Computed values

r²SCAN+rVV10 run on Mn6Te5S (space group R3, #146), uniaxial strain ∥ [11-20]: +1.6% finished: max. atomic spin moment ms = 4.440 Bohr magnetons
r2SCAN run on CoGa2 (space group Fddd, #70) finished: ρ = 7.843 g/cm^3, mean NN distance = 2.414 angstrom, lattice constant a = 4.718 angstrom, unit-cell edge length b = 8.795 angstrom, lattice parameter c = 16.20 angstrom, mean Ga-site bond distance (CN = 15) = 2.906 angstrom
LDA run on Ta3W2Nb3 (space group Imm2, #44), pressurized to 12 GPa finished: electronic density of states near the Fermi level (within about 0.2 eV) = 0.985 states/eV per atom
r²SCAN+rVV10 run on AgCrP2S6 (space group P2/c, #13), uniaxial strain ∥ [001]: +1.2% (remark: not the ground state) finished: average volume per atom = 20.4 Å³ per atom [observed: unstrained AgCrP2S6 (P2/c): volume = 20.32 Å³/atom (diffraction)]
PBEsol run on Rh2CoRuAl4 (space group R-3m, #166) finished: E_f = -0.88 eV atom⁻¹
vdW-DF-cx run on CrIr2Sn (space group Fm-3m, #225) finished: total magnetic moment per atom = 1.00 μB per atom
PBEsol run on Li2TlGaSe4 (space group Ama2, #40) finished: E_f = -0.71 eV atom⁻¹
PBEsol+DMFT run on Cu2CoI4 (space group Fmm2, #42), biaxially strained by +0.75% in the (001) plane finished: calculated band gap = 2.71 eV